First-principles data

* Bi3ScSe6 [R3m, No. 160]: rVV10 V/N 29 Å³ per atom
* GaAl2InPSb3 [Cm, No. 8]: DFT-r2SCAN formation energy per atom -0.3 eV atom⁻¹
* Cu2NiPbO4 [P2/m]: DFT-HSE06 (remark: not the ground state) net magnetization 0.2 Bohr magnetons per atom
* B5P3Sb2 [R3m, No. 160], (0001) biaxial strain, ε∥ = +3%, ε⊥ = 0: HSEsol calculated band gap Eg 0.9 eV
* Hf2Zr4Ni3Ru3 [I4/mmm]: HSEsol V/N 16 Å³ per atom
* RbLiZnS2 [C2/c]: DFT-r2SCAN (remark: without LO-TO splitting) ω_max(Γ) 365 cm⁻¹
* ilmenite-type MgGeO3 [R-3], +3% biaxial strain in the (10-10) plane: DFT-HSE06 calculated minimum vertical band gap 5.611 eV, E_strain 18.35 meV atom⁻¹, mean in-plane stress (negative in compression) 9.633 GPa [measured: unstrained MgGeO3 (Pbca): optical gap 5.68 eV (polycrystal, 295 K, diffuse reflectance)]
* Al3Mg3Sb3SO2 [Cm, No. 8]: DFT-r2SCAN (remark: doubtful: the cell's symmetry or starting geometry may have kept it from a lower structure) lowest ω_opt(Γ) (< 0 if imaginary) 47.61 cm⁻¹
* Al2Ga5P3Sb4 [R3m, No. 160], (0001) plane strained biaxially by +1.5%: PET-OMAD-S (machine-learned potential) lowest ω_opt(Γ) (< 0 if imaginary) 27.90 cm⁻¹
* AlCuNiTa [F-43m, No. 216]: DFT-r2SCAN V/N 13 Å³ per atom
* Co2NiMgN [P4/mmm]: DFT (LDA) density of states within about 0.2 eV of the Fermi energy 1.061 states/eV per atom, spin polarisation of the electronic states near the Fermi level -7.73 %, largest atomic spin magnetic moment 0.579 μ_B
* Zn2SnSiN4 [I-4], +1% biaxial strain in the (001) plane: DFT-HSE06 calculated band gap Eg 2.7 eV
* Ti3In [Pm-3n]: DFT-PBEsol formation energy per atom -0.2 eV atom⁻¹
* Mg3Ca5Si4 [P-43m, No. 215]: PET-OMAD-S (machine-learned potential) transverse wave speed cT in a polycrystalline solid 3.546 km s⁻¹, Debye temperature from elastic constants 394.4 K
* GaCu3Ca2 [Cm, No. 8]: DFT-PBEsol B0 65 GPa
* GaPd2Pt [Fmmm, No. 69]: DFT (LDA) calculated band gap Eg 0.0 eV
* Zn3MgS2Te2 [R3m, No. 160]: DFT-PBEsol (remark: doubtful) lattice thermal conductivity parallel to c (300 K) 2.815 W/mK
* ordered Zn0.25Hg0.75Te [P-43m, No. 215]: DFT-r2SCAN V/N 34 Å³ per atom
* TaWS3Se [P3m1]: HISS+SOC density of states within about 0.2 eV of the Fermi energy 0.229 states/eV per atom
* SnCo2Si2 [P-3m1, No. 164]: DFT (LDA) density of states within about 0.2 eV of the Fermi energy 0.406 states/eV per atom
* GaZnAg2 [Cmmm, No. 65]: DFT-PBEsol (remark: without LO-TO splitting) ω_max(Γ) 183 cm⁻¹
* TlSrRbCl6 [P312, No. 149]: DFT-PBEsol (remark: without LO-TO splitting) ω_max(Γ) 236 cm⁻¹
* PtMnO4 [P-1, No. 2]: rVV10 B0 76 GPa
* ordered Hf0.5Ti0.5W3 [Cmmm, No. 65]: DFT-HSE06 calculated band gap Eg 0.0 eV
* TiMgO3 [Cmcm, No. 63]: DD-r²SCANH calculated band gap Eg 4.2 eV [measured: TiMgO3 (geikielite, R-3): band gap 3.7 eV]
* Mn2ZrO6 [P-31m, No. 162], at 10 GPa: DFT-HSE06 (remark: not the ground state) largest atomic spin magnetic moment 2.670 μ_B
* CaZnO2 [Cmcm]: DFT-HSE06 formation energy per atom -2.2 eV atom⁻¹
* CrSc5 [Cmmm, No. 65]: DFT (LDA) (remark: not the ground state) net magnetization 0.5 Bohr magnetons per atom
* chalcostibite CuSbS2, uniaxial strain ∥ [100]: +1.2%: DFT-PBEsol lowest ω_opt(Γ) (< 0 if imaginary) 31.81 cm⁻¹
* Li2NaBrI2 [I4/mmm, No. 139], at 2 GPa: r²SCAN+D3(BJ) static εr 10
* AlBP2 [P3m1, No. 156], at 2.5 GPa: DFT-HSE06 calculated band gap Eg 1.2 eV
* Ti2Mg2SrO7 [Imm2, No. 44]: DFT-r2SCAN (remark: doubtful: two programs disagree under PBEsol) lowest ω_opt(Γ) (< 0 if imaginary) -130.5 cm⁻¹